Computed values

MgCo2 (P63/mmc) (spins ferromagnetic) was studied in WC (remark: doubtful: it includes the strain energy of another functional's geometry), where its formation energy equals 0.00 eV/atom.

Within PET-MAD-S 1.6 (machine-learned potential), orthorhombic Nb$_{3}$V$_{2}$CN$_{4}$ (Amm2) is found to have a volume of 10.1 Å³/atom.

Within PBE, orthorhombic Ba$_{2}$SrTi$_{3}$O$_{9}$ (Pmm2) is found to have a theoretical smallest direct gap of 2.412 eV.

trigonal TiCrAlC (P$\bar{3}$m1) (-1% (0001) biaxial strain) was studied in PBEsol, where its density of states within about 0.2 eV of the Fermi level equals 0.488 states/eV per atom.

rock-salt gallium mononitride (Fm$\bar{3}$m) was studied in PET-OMAD-S (machine-learned potential), where its energy relative to the wurtzite structure equals 430.0 meV/atom.

Within PBE0, monoclinic H$_{2}$CoO$_{2}$ (C2/m) is found to have a theoretical band gap of 4.55 eV.

Within rSCAN, AuCuSn8 (C222) (+1% biaxial strain in the (001) plane) is found to have a density of states within about 0.2 eV of the Fermi level of 0.426 states/eV per atom.

TiFe2C (Fm-3m) was studied in r2SCAN (remark: doubtful: the gap is so narrow that the bands may be crossed or inverted), where its theoretical smallest direct gap equals 0.237 eV.

Within PET-OMat-S (machine-learned potential), TiCrNb2N4 (P3m1) (at 2.5 GPa) is found to have a volume of 10.2 Å³/atom.

tetragonal Sc$_{2}$O$_{2}$Se (I4/mmm) was studied in PBE (remark: without LO-TO splitting), where its highest zone-center phonon frequency equals 587 cm-1.

Within r2SCAN, monoclinic FeNbSe$_{4}$ (P2/m) is found to have a density of states within about 0.2 eV of the Fermi level of 0.549 states/eV per atom, a spin polarisation near the Fermi level of 8.76 % and a largest spin moment on one atom of 2.314 μB.

Within LDA, SiO2 (P6222) is found to have an energy relative to the P6422 structure of 0.00 meV/atom.

Within PBEsol, orthorhombic monostrontium ruthenate (SrRuO$_{3}$) (Imma) (remark: doubtful: it includes the strain energy of another functional's geometry) is found to have an energy relative to the C2/m structure of -4.85 meV/atom.

tetragonal Pt$_{2}$P (P4/nmm) was studied in SevenNet-l3i5 (machine-learned potential) (remark: doubtful: it relaxed to a cell whose proportions differ from the given one's by over 8%; without LO-TO splitting), where its highest zone-center phonon frequency equals 418 cm-1.

Within PBEsol, a 2D form of ordered PbS$_{0.5}$Se$_{0.5}$ (uniaxial Δa/a$_{0}$ = +4% at fixed transverse dimensions, with a the shortest lattice vector) (remark: doubtful) is found to have an electron affinity of 3.44 eV.

Within RPBE, monoclinic GaAl$_{2}$Sb$_{3}$ (Cc) (remark: doubtful: it includes the strain energy of another functional's geometry) is found to have a formation energy of -0.18 eV/atom.

cubic VSi (Fm$\bar{3}$m) was studied in PBEsol, where its density of states at the Fermi level equals 0.950 states/eV per atom and its mean Fermi velocity equals 3.731 10⁵ m/s.

Sc3Y2Al3N8 (Cm) was studied in r2SCAN, where its volume equals 11.5 Å³/atom.

Within PBEsol, Sc2AlN3 (P-3m1) (+1.6% uniaxial strain along [0001], other dimensions held) is found to have a theoretical smallest direct gap of 1.746 eV.

orthorhombic InAl$_{3}$P$_{2}$As$_{2}$ (Pmm2) (under 1 GPa) was studied in r2SCAN, where its lattice constant a equals 3.988 Å, its lattice constant b equals 4.001 Å, its lattice constant c equals 11.32 Å, its density equals 3.745 g/cm³, its mean distance to the nearest neighbour equals 2.417 Å and its shortest distance from Al to its first shell of neighbours equals 2.377 Å.

Within r2SCAN, hexagonal Li$_{2}$CdGe (P$\bar{6}$m2) is found to have a density of 4.425 g/cm³, a mean distance to the nearest neighbour of 2.489 Å, a lattice constant a of 4.232 Å, a lattice constant c of 4.814 Å and a mean distance from the Ge site to its 6 nearest neighbours of 2.691 Å.

Within PBEsol, TeO3 (R-3c) is found to have a lattice constant a of 4.965 Å, a lattice constant c of 13.14 Å, a density of 6.237 g/cm³, a mean distance to the nearest neighbour of 1.935 Å, a shortest distance from Te to its first shell of neighbours of 1.935 Å and a longest distance from Te to its first shell of neighbours of 1.935 Å. Experimentally, TeO3 (R-3c) has a = 4.908, c = 13.061 Å (diffraction) and a density of 5.07 g/cm³.

Within PBEsol, trigonal ordered In$_{0.5}$Al$_{0.5}$N (P3m1) (remark: doubtful) is found to have a static dielectric constant of 10.9.

orthorhombic TiSi$_{3}$O$_{8}$ (Cmmm) was studied in PET-OMat-S (machine-learned potential) (remark: without LO-TO splitting), where its highest zone-center phonon frequency equals 875 cm-1.

Within PBE, NaCl-type lanthanum monoselenide is found to have a density of states within about 0.2 eV of the Fermi level of 0.686 states/eV per atom, a mean Fermi velocity of 5.970 10⁵ m/s, a shear modulus (Hill average) of 32.52 GPa, a Young's modulus (Hill average) of 84.23 GPa, an elastic constant C11 of 168.2 GPa and an elastic constant C12 of 18.70 GPa.

Within r2SCAN, hexagonal Cr$_{3}$ZnInO$_{8}$ (P6$_{3}$mc) is found to have a net magnetic moment of 0.54 μB/atom.

Within PBE, β-silver mercuric iodide (+2.4% (001) biaxial strain) is found to have an energy relative to the unstrained cell of 2.082 meV/atom and a mean in-plane stress, positive in tension of 0.323 GPa.

monoclinic ordered TiGe$_{0.5}$Si$_{1.5}$ (P2/c) (+1% (001) biaxial strain) was studied in r2SCAN, where its volume equals 14.7 Å³/atom.

WMo3S8 (P-6m2) (-1% biaxial strain in the (0001) plane) was studied in PBE+D3(BJ), where its lattice constant a equals 3.118 Å, its lattice constant c equals 24.25 Å, its density equals 5.922 g/cm³, its mean distance to the nearest neighbour equals 2.394 Å, its shortest distance from W to its first shell of neighbours equals 2.400 Å and its longest distance from W to its first shell of neighbours equals 2.400 Å.

Within rSCAN, Tl2ClBr (P4mm) is found to have a theoretical band gap of 2.38 eV.

trigonal ordered Mg$_{0.5}$Zn$_{0.5}$O (P3m1) (-1.5% (0001) biaxial strain) was studied in PBEsol, where its static dielectric constant equals 7.4.

Within PBEsol, orthorhombic Ru$_{3}$Ir (Imm2) (-0.8% (100) biaxial strain) is found to have a longest distance from Ru to its first shell of neighbours of 2.713 Å and a strain normal to the (100) plane of 0.523 %.